Simulation summary

Q: What does GW (G0W0 from PBEsol) give for Pb2ZrTiO6 (P4mm)?
A: The calculated band gap is 3.7 eV.

Q: What does GW (G0W0 from PBEsol) give for ordered CuAl₀.₅Ga₀.₅O₂ (P3̄m1, No. 164) ((0001) plane strained biaxially by -3%)?
A: The calculated band gap is 2.4 eV.
In experiments on unstrained CuAl0.5Ga0.5O2 (alloy, R-3m), the band gap is 2.84 eV (optical absorption).